Simulation summary

In experiments on unstrained C (diamond, Fd-3m), the band gap is 5.47 eV (300 K). When 4H diamond (carbon) (P6₃/mmc) (ε_[0001] = +1.6%, uniaxial) is calculated with DFT-LDA, the calculated band gap is 4.63 eV.
In experiments on SrCu2Ga (R-3m), the volume is 20.96 Å³/atom (diffraction). We ran PBE+D3(BJ) on rhombohedral SrCu₂Ga (R-3m) and found that its volume is 20.3 Å³ per atom.
When tetragonal ordered Cs₃OBr₀.₅I₀.₅ (P4/mmm) is calculated with DFT (PBE), the volume is 41.7 Å³ per atom.
We ran DFT (PBEsol) on hexagonal GdZnTl (P6₃/mmc) and found that its volume is 22.6 Å³ per atom.